DFT results

LaRh4Co3O12 (Im-3) by PBE+U → heat of formation -1.57 eV per atom
NaAlHf2O6 (P4/mmm) by PBEsol → heat of formation -2.50 eV per atom
MgZnGa4O8 (F-43m) by r2SCAN → calculated VBM–CBM gap 3.54 eV [experiment: Zn0.5Mg0.5Ga2O4 (alloy, spinel, Fd-3m): optical gap 4.75 eV (single crystal, pseudo-direct, optical absorption)]
wurtzite lithium bromide by PBEsol → ε_s 4.8 [experiment: LiBr (Fm-3m): static permittivity 13.25 (tabulated)]
YSc2InN4 (I4/mmm), ε_[100] = +2.25%, uniaxial by PBEsol → lowest q = 0 optical phonon frequency ν_opt (minus sign if imaginary) 23.28 cm⁻¹
Sc2Ge2Te5 (P-3m1), ε_[1-100] = +2%, uniaxial by LDA (VWN) → calculated VBM–CBM gap 0.65 eV
Ga2O3 (R-3), on the lattice of Al2O3 by PBEsol → Hill-averaged shear modulus G_H 115.6 GPa, Hill-averaged Young's modulus 307.5 GPa, stiffness matrix element C11 541.5 GPa, stiffness matrix element C12 263.7 GPa, stiffness matrix element C13 197.2 GPa [experiment: unstrained Ga2O3 (C2/m): shear modulus 79.9 GPa (single crystal, resonant ultrasound spectroscopy); unstrained Ga2O3 (β, C2/m): Young's modulus 228 GPa (298 K, Voigt average of measured single-crystal stiffnesses)]
HfZrN2 (P4/mmm), +2% uniaxial strain along [100], other dimensions held by PBEsol+SOC → calculated VBM–CBM gap 0.00 eV
Si6C5Ge (Cm), -1.6% uniaxial strain along [001] by LDA → calculated VBM–CBM gap 0.00 eV
Ni3Ag3Sn2 (R3m), at 20 GPa by PBEsol → a-axis length 4.252 Å, unit cell dimension c 20.99 Å, D_calc 11.18 g/cm^3, mean distance to the closest neighbouring atom 2.553 Å, mean distance d_avg of the 8 nearest atoms from the Ag site 2.621 Å
Ga3AlP4 (Amm2), at 3 GPa by rSCAN → mean atomic volume 19.9 Å^3/atom
α-quartz silica (P3221), ε_[0001] = -1%, uniaxial by Vashishta (force field) → strain energy per atom 0.272 meV/atom, applied uniaxial stress (σ > 0 for tension) -0.705 GPa
GaZnInO4 (R3m), at 7.5 GPa by mBJ → m_e* 0.34 m₀ [experiment: GaZnInO4 (amorphous) at ambient pressure: electron mass 0.34 m_e]
InGa3Se2S2 (P3m1) by optB86b-vdW → m_e* 0.13 m₀
greenockite (cadmium sulfide), at 1 GPa by PBE → mean atomic volume 25.6 Å^3/atom [experiment: CdS (P63mc) at ambient pressure: volume 25.12 Å³/atom (diffraction)]
KNbO2S (P4mm), +3% isotropic strain within the (001) plane by MACE-MPA-0 (machine-learned potential) → mean atomic volume 20.2 Å^3/atom